{"compound": "CdHg2ZnS4", "space_group": "Cm", "system": "-0.5% uniaxial strain along [100]", "method": "GW (G0W0 from HSE06)", "theoretical band gap [eV]": 1.5}
{"compound": "delafossite CuInO2", "space_group": "R-3m", "system": "-0.5% uniaxial strain along [0001]", "method": "GW (G0W0 from PBEsol)", "theoretical band gap [eV]": 1.5}
{"compound": "tetragonal Cd1 Zn1 Zr1", "space_group": "P4/nmm, No. 129", "method": "SOGGA11", "theoretical band gap [eV]": 0.0}
{"compound": "orthorhombic N1 P5 Rb2", "space_group": "Fmmm, No. 69", "method": "DFT-HSE06", "theoretical band gap [eV]": 1.3}
{"compound": "tetragonal Ca1 Pb4 Se5", "space_group": "I4/m, No. 87", "method": "r2SCAN+rVV10+SOC", "theoretical band gap [eV]": 0.8}
{"compound": "AgSnSb", "space_group": "F-43m", "system": "+2.25% uniaxial strain along [001]", "method": "HISS+SOC", "theoretical band gap [eV]": 0.0}
{"compound": "orthorhombic Pd1 Sb1 Sr1", "space_group": "Cmcm, No. 63", "method": "DFT-HSE06", "theoretical band gap [eV]": 0.0}
{"compound": "orthorhombic La1 Zn3", "space_group": "Pmmn, No. 59", "system": "in the unit cell of LaAl3", "method": "DFT-r2SCAN", "theoretical band gap [eV]": 0.0}
{"compound": "tetragonal Cd1 Ga2 Se4", "space_group": "P-42m, No. 111", "method": "DFT-HSE06", "theoretical band gap [eV]": 2.0, "expt.": "Cd1 Ga2 Se4 (defect chalcopyrite, I-4): band gap = 2.43 eV (298 K)"}
{"compound": "hexagonal LiIO3", "system": "at a pressure of 5 GPa", "method": "DFT (LDA)", "theoretical band gap [eV]": 2.5, "expt.": "LiIO3 (P63) at ambient pressure: band gap = 4.43 eV (experimental indirect gap at room temperature)"}
{"compound": "tetragonal Hf1 O8 Ti1 Zr2", "space_group": "P-42m, No. 111", "method": "optB86b-vdW", "theoretical band gap [eV]": 3.4}
{"compound": "antipolar orthorhombic ZrO2", "method": "BEEF-vdW", "theoretical band gap [eV]": 3.7, "expt.": "ZrO2 (phase not stated): band gap = 5.8 eV (gate oxide)"}
{"compound": "tetragonal Bi1 F5 O1 Tl2", "space_group": "I4mm, No. 107", "system": "in the unit cell of Cs2BiOF5", "method": "DFT-HSE06", "theoretical band gap [eV]": 3.9}
{"compound": "AlBN2", "space_group": "Pmc21", "system": "-3.6% biaxial strain in the (100) plane, other dimensions held", "method": "RS-DDH", "theoretical band gap [eV]": 6.5}
{"compound": "trigonal Ac1 F2 I1", "space_group": "P-3m1, No. 164", "system": "ε = -2.4% along [1-100], all other strain components zero", "method": "HISS", "theoretical band gap [eV]": 5.7}
{"compound": "triclinic Na1 Se1", "space_group": "P-1, No. 2", "method": "evGW@r2SCAN", "theoretical band gap [eV]": 3.6}
{"compound": "ZnP2", "space_group": "Pna21", "method": "SCAN+rVV10", "theoretical band gap [eV]": 1.7, "expt.": "ZnP2 (P41212): band gap = 2.22 eV (4.2 K, indirect absorption edge)"}
{"compound": "cubic Hg3 I2 Te2", "space_group": "I213, No. 199", "method": "rSCAN", "theoretical band gap [eV]": 1.9, "expt.": "Hg3 I2 Te2 (monoclinic, C2/c): band gap = 2.1 eV"}
{"compound": "Hf2Zr3Ga", "space_group": "P4/mmm", "method": "HSE12s+SOC", "theoretical band gap [eV]": 0.0}
{"compound": "monoclinic O8 Pb2 Ti3", "space_group": "C2/m, No. 12", "method": "DFT-HSE06", "theoretical band gap [eV]": 3.1}
{"compound": "Bi4TeSe5", "space_group": "Cm", "method": "HSE06+D3(BJ)", "theoretical band gap [eV]": 0.7}
{"compound": "rhombohedral Cu2 Pd1 Sn4", "space_group": "R-3m, No. 166", "method": "DFT (LDA)", "theoretical band gap [eV]": 0.0}
{"compound": "Sn4SSeTe2", "space_group": "R3m", "system": "on the lattice of Pb4SSeTe2", "method": "DFT-HSE06", "theoretical band gap [eV]": 0.6}
{"compound": "tetragonal Ge1 Hf1 Zn2", "space_group": "P4/mmm, No. 123", "method": "DFT (LDA)", "theoretical band gap [eV]": 0.0}